Bulk modulus, by material and method

Re3B (Cmcm)
- calculated, RPA, on the r2SCAN structure: 388 GPa
- calculated, PET-MAD, Reuss's bound at 300 K, on a structure that the potential relaxed and DFT didn't: 272 GPa
- calculated, r2SCAN, Reuss's bound at 300 K: 381 GPa
- calculated, PET-OMAD, Reuss's bound at 300 K, on a structure that the potential relaxed and DFT didn't: 350 GPa
- measured: 320 GPa (orthorhombic Re3B, synchrotron powder XRD in diamond anvil cell)

Y3Ga5O12 garnet
- calculated, revTPSS: 165 GPa
- calculated, PBE0: 174 GPa
- calculated, rev-vdW-DF2: 163 GPa
- calculated, DFT-PBE: 154 GPa
- calculated, DFT (LDA): 185 GPa
- calculated, r2SCANh: 181 GPa
- calculated, DFT-PBEsol: 169 GPa
- calculated, HSEsol: 186 GPa
- measured: 175 GPa (garnet, single crystal, from measured elastic constants, Brillouin scattering)

FeSb3 (Im-3)
- calculated, DFT (r2SCAN): 72 GPa
- calculated, DFT-PBEsol: 91.48 GPa
- calculated, SevenNet-0 (machine-learned potential): 79.02 GPa
- measured: 86 GPa (skutterudite (CoAs3 type), powder, high-pressure XRD)

CsCl-type RuAl
- calculated, DFT-PBE: 204 GPa
- calculated, DFT-PBEsol: 220.6 GPa
- calculated, rev-vdW-DF2: 211 GPa
- calculated, vdW-DF2: 176 GPa
- calculated, DFT (r2SCAN): 223 GPa
- calculated, revTPSS: 222 GPa
- calculated, DFT (LDA): 232.2 GPa
- calculated, r2SCAN+rVV10: 227 GPa
- measured: 208 GPa